{"compound": "hexagonal SiGe", "space_group": "No. 194", "method": "DFT (r2SCAN)", "density of states within about 0.2 eV of the Fermi level [states/eV per atom]": 0.322, "mean Fermi velocity [10⁵ m/s]": 12.20, "energy relative to the I-4m2 structure [meV/atom]": 19.01}
{"compound": "sphalerite (ZnS)", "system": "+1.5% biaxial strain in the (110) plane, other dimensions held", "method": "DFT (PBEsol)", "mean distance to the nearest neighbour [Å]": 2.340, "shortest distance from S to its first shell of neighbours [Å]": 2.340, "longest distance from S to its first shell of neighbours [Å]": 2.347}
{"compound": "hexagonal MgZnCr3O8", "space_group": "No. 186", "method": "PBE+U", "volume [Å³ per atom]": 10.9}
{"compound": "monoclinic Sb6SeTe8", "space_group": "No. 8", "method": "PBE+D3(BJ)", "volume [Å³ per atom]": 30.9}
{"compound": "TaVNb2S8", "system": "two-dimensional crystal, +1.2% biaxial strain in its plane", "method": "CHGNet 0.3.0 (machine-learned potential)", "energy relative to the unstrained cell [meV/atom]": 1.616, "mean in-plane stress, positive in tension [N/m]": 0.640}
{"compound": "cubic Cs2HgTe", "space_group": "No. 225", "method": "PBE+D3(BJ)", "lowest optical phonon at the zone centre (negative if imaginary) [cm⁻¹]": 33.54, "mean electronic relative permittivity": 6.265, "long-wavelength refractive index (mean over directions)": 2.503, "birefringence (extraordinary less ordinary index)": 0.000}
{"compound": "tetragonal ScCd4", "space_group": "No. 87", "system": "-1% uniaxial strain along [001]", "method": "DFT (PBE)", "remark": "doubtful: it includes the strain energy of another functional's geometry", "energy relative to the unstrained cell [meV/atom]": 2.250}
{"compound": "tetragonal BaTiO3", "space_group": "No. 99", "system": "on the lattice of PbTiO3", "method": "GW (G0W0@PBE)", "computed band gap [eV]": 3.49, "measured": "unstrained BaTiO3 (tetragonal, P4mm): band gap = 3.3 eV"}
{"compound": "orthorhombic CoNiGe2", "space_group": "No. 26", "system": "+1.5% biaxial strain in the (100) plane", "method": "DFT (PBE)", "volume [Å³ per atom]": 13.6}
{"compound": "Mo2Ru5Co", "space_group": "Amm2", "system": "+2% biaxial strain in the (010) plane, other dimensions held", "method": "MACE-MPA-0 (machine-learned potential)", "energy relative to the unstrained cell [meV/atom]": 22.34, "mean in-plane stress, positive in tension [GPa]": 12.10}
{"compound": "trigonal In2GaAlSb4", "space_group": "No. 156", "system": "-3.6% biaxial strain in the (11-20) plane", "method": "SevenNet-0 (machine-learned potential)", "volume [Å³ per atom]": 32.2}
{"compound": "VMoNbO6", "space_group": "Cm", "method": "DFT (PBE)", "volume [Å³ per atom]": 12.1}
{"compound": "rhombohedral TaWC2", "space_group": "No. 166", "system": "+2.4% uniaxial strain along [0001]", "method": "DFT (PBE)", "lattice constant a [Å]": 3.113, "lattice constant c [Å]": 15.67, "density [g/cm³]": 14.72, "mean distance to the nearest neighbour [Å]": 2.216, "shortest distance from Ta to its first shell of neighbours [Å]": 2.233, "longest distance from Ta to its first shell of neighbours [Å]": 2.233}
{"compound": "CO2", "space_group": "P6222", "system": "at 6 GPa", "method": "DFT (r2SCAN)", "mean electron effective mass [electron masses]": 1.18}
{"compound": "Ge3Si3N8", "space_group": "Pm", "system": "+2.4% biaxial strain in the (100) plane, other dimensions held", "method": "DFT (PBE)", "computed band gap [eV]": 2.43}
{"compound": "wurtzite InAs", "system": "-3% biaxial strain in the (0001) plane", "method": "DFT (PBEsol)", "remark": "without LO-TO splitting", "highest zone-center phonon frequency [cm⁻¹]": 223, "measured": "InAs (P63mc): highest zone-centre phonon = 217.2 cm⁻¹ (nanostructure, 78 K, Raman scattering)"}
{"compound": "orthorhombic Ge2N2O", "space_group": "No. 36", "system": "-1.5% uniaxial strain along [001], other dimensions held", "method": "PBE0@PBE", "computed band gap [eV]": 5.16}
{"compound": "rutile GeO2", "space_group": "No. 136", "method": "rigid-ion Morse (force field)", "volume [Å³ per atom]": 9.4, "measured": "volume = 9.20 Å³/atom (diffraction)"}
{"compound": "Sb2SeTe2", "system": "sheet", "method": "PBE+D3(BJ)+SOC", "remark": "doubtful", "ionization potential [eV]": 5.33}
{"compound": "tetragonal BaSrTi2O6", "space_group": "No. 123", "method": "MACE-MPA-0+D3(BJ) (machine-learned potential)", "formation energy [eV per atom]": -3.35}
{"compound": "1T-NbTe2", "space_group": "P-3m1", "method": "optB86b-vdW", "remark": "doubtful: it includes the strain energy of another functional's geometry", "formation energy [eV per atom]": -0.42}
{"compound": "cubic perovskite CsSrF3", "method": "WC", "computed smallest direct gap [eV]": 6.387}
{"compound": "tetragonal Ba4Hf2ZrTiO12", "space_group": "No. 107", "system": "-1.5% uniaxial strain along [100], other dimensions held", "method": "DFT (PBE)", "computed smallest direct gap [eV]": 2.751}
{"compound": "orthorhombic TiMo", "space_group": "No. 65", "system": "+1% uniaxial strain along [001]", "method": "EAM (force field)", "remark": "doubtful: it relaxed to a cell whose proportions differ from the given one's by over 8%", "energy relative to the unstrained cell [meV/atom]": 1.133, "uniaxial stress, positive in tension [GPa]": 2.200}
{"compound": "Sc4Te2Se", "space_group": "R-3m", "system": "-1% biaxial strain in the (0001) plane", "method": "DFT (PBEsol)", "volume [Å³ per atom]": 23.3}
{"compound": "trigonal BaCd2CTe", "space_group": "No. 156", "method": "MS2", "remark": "doubtful: it includes the strain energy of another functional's geometry", "formation energy [eV per atom]": 0.05}
{"compound": "trigonal InGa4AlN6", "space_group": "No. 156", "method": "MACE-MPA-0 (machine-learned potential)", "elastic constant C44 [GPa]": 72.34}
{"compound": "cubic Yb", "space_group": "No. 225", "method": "DFT (LDA)", "density of states within about 0.2 eV of the Fermi level [states/eV per atom]": 0.591, "mean Fermi velocity [10⁵ m/s]": 2.784, "energy relative to the bcc structure [meV/atom]": 7.12}
{"compound": "monoclinic KBiSn2O6", "space_group": "No. 12", "method": "r²SCAN+D3(BJ)", "formation energy [eV per atom]": -1.57}
{"compound": "hexagonal Mn3Ir", "space_group": "No. 194", "system": "-2.25% uniaxial strain along [1-100]", "method": "PBE+SOC", "computed band gap [eV]": 0.00, "measured": "unstrained Mn3Ir (L12 (AuCu3 type), Pm-3m): band gap = 0 eV (metallic, no gap)"}
{"compound": "monoclinic Mg3Zn3SSe5", "space_group": "No. 8", "system": "+2.25% biaxial strain in the (001) plane", "method": "DFT (LDA)", "mean electron effective mass [electron masses]": 0.13}
{"compound": "orthorhombic Al4GeSiS10", "space_group": "No. 31", "method": "PET-OMat-S (machine-learned potential)", "formation energy [eV per atom]": -0.73}